Calculated properties

With DFT (r2SCAN), we obtain for B<sub>6</sub>P<sub>3</sub>BiSb<sub>2</sub> (P3m1, trigonal) a V/N of 15.2 Å^3/atom.

Calculations on Mg<sub>2</sub>In<sub>2</sub>S<sub>3</sub>Te<sub>2</sub> (P-3m1, trigonal) with rev-vdW-DF2 yield a V/N of 26.3 Å^3/atom.

Calculations on CCl3F3Si (C2/m) with optB88-vdW yield a V/N of 19.3 Å^3/atom. As measured, CCl3F3Si (C2/m) has a volume of 21.24 Å³/atom (diffraction).

Calculations on Fe<sub>2</sub>Sb<sub>3</sub> (R-3c, rhombohedral) (biaxially strained by -1.5% in the (0001) plane) with DFT (PBEsol) yield a V/N of 18.5 Å^3/atom.

Calculations on MnTe5F (P-1) with rev-vdW-DF2 yield a V/N of 27.2 Å^3/atom.

Calculations on NbMoWSSe<sub>5</sub> (Cm, monoclinic) with r2SCAN+D3(BJ) yield a V/N of 20.5 Å^3/atom.

With DFT (PBEsol), we obtain for CuO (P42/mmc) (+1.5% biaxial strain in the (110) plane) a V/N of 10.8 Å^3/atom. Measurements on unstrained CuO (C2/c) find a volume of 10.13 Å³/atom (diffraction).

With EAM (force field), we obtain for L12 TiAl<sub>3</sub> (uniaxial [110] strain of -2%) a V/N of 16.5 Å^3/atom.